{"formula": "orthorhombic In3PSb2", "sg": "Imm2, No. 44", "xc": "r²SCAN+D3(BJ)", "lowest optical phonon at the zone centre (negative if imaginary) [cm⁻¹]": 43.89}
{"formula": "Co2SiO4", "sg": "Fd-3m", "xc": "PBE", "volume [Å³/atom]": 9.7, "experiment": "Co2SiO4 (Pnma): volume = 10.57 Å³/atom (diffraction)"}
{"formula": "tetragonal TaWRu3Co3", "sg": "P4mm, No. 99", "case": "+0.75% (001) biaxial strain", "xc": "revTPSS", "volume [Å³/atom]": 12.9}
{"formula": "TiMo", "sg": "R-3m", "xc": "PBEsol", "volume [Å³/atom]": 15.7}
{"formula": "δ-NbN", "xc": "PBE", "volume [Å³/atom]": 10.9, "experiment": "volume = 10.50 Å³/atom (diffraction)"}
{"formula": "α-AgAlO2", "xc": "MACE-MPA-0 (machine-learned potential)", "volume [Å³/atom]": 11.5, "experiment": "AgAlO2 (P63/mmc): volume = 11.09 Å³/atom (diffraction)"}
{"formula": "cubic Sr7CaHf8O24", "sg": "Pm-3m, No. 221", "xc": "PBEsol+U", "theoretical smallest direct gap [eV]": 3.741}
{"formula": "ScPb2TaO6", "sg": "Pmm2", "case": "+2% biaxial strain in the (001) plane, other dimensions held", "xc": "revTPSS", "theoretical smallest direct gap [eV]": 2.609}
{"formula": "Cd2Zn3SeTe4", "sg": "R3m", "xc": "Stillinger-Weber (force field)", "lowest optical phonon at the zone centre (negative if imaginary) [cm⁻¹]": 31.77}
{"formula": "trigonal MgCdZn2O4", "sg": "P3m1, No. 156", "xc": "LDA", "mean electron mass [m_e]": 0.15}
{"formula": "cubic Li2NaPb", "sg": "Fm-3m, No. 225", "xc": "r²SCAN", "density of states within about 0.2 eV of the Fermi level [states/eV per atom]": 0.416, "mean Fermi velocity [10⁵ m/s]": 6.605}
{"formula": "rocksalt RbI", "sg": "Fm-3m, No. 225", "xc": "LDA", "theoretical smallest direct gap [eV]": 3.739, "experiment": "band gap = 6.1 eV (rocksalt)"}